Computed values

GaBiS3 in P21/m; HSE06; formation energy: -0.47 eV per atom
AlIn₄PSb₄ in No. 119; PET-OMAD-S (machine-learned potential); formation energy: -0.08 eV per atom
AlN₃W in No. 40; LDA (remark: doubtful: it includes the strain energy of another functional's geometry); formation energy: -0.76 eV per atom
Mo₂S₂Se₄Sn in No. 156; r2SCAN-L (remark: doubtful: it includes the strain energy of another functional's geometry); formation energy: -0.51 eV per atom
Ti2Co3Cu in R-3m; PBEsol; formation energy: -0.23 eV per atom
SnGeSi2O8 in C2/m; r2SCAN; formation energy: -2.27 eV per atom
Al₆Cu₃Hf₂Sc in No. 12; PET-MAD-S 1.6 (machine-learned potential); formation energy: -0.38 eV per atom
NiTaTi in No. 69; revTPSS (remark: doubtful: it includes the strain energy of another functional's geometry); formation energy: -0.26 eV per atom
CrMoTi in No. 74; MACE-MPA-0 (machine-learned potential); formation energy: 0.00 eV per atom
HfN₃NbZr in No. 186; optB88-vdW (remark: doubtful: it includes the strain energy of another functional's geometry); formation energy: -1.77 eV per atom
Ag₃Ca₂ in No. 71; PBEsol; formation energy: -0.29 eV per atom
BiAlPAs in P-4m2; LDA (remark: doubtful: it includes the strain energy of another functional's geometry); formation energy: 0.02 eV per atom
Ga₃Hg₃I₃SeTe₂ in No. 157; MS-PBEl (remark: doubtful: it includes the strain energy of another functional's geometry); formation energy: -0.33 eV per atom
TaNb3Ni2 in Amm2; MACE-MPA-0 (machine-learned potential); formation energy: -0.10 eV per atom
nickel disilicide in No. 123; rVV10; formation energy: -0.07 eV per atom [expt.: NiSi2 (Fm-3m): formation enthalpy = -87.7 kJ/mol, or -0.303 eV/atom (thermochemical value of Oelsen and Samson-Himmelstjerna)]
SOCl2 in P21/m; PBEsol+D3(BJ); formation energy: -0.76 eV per atom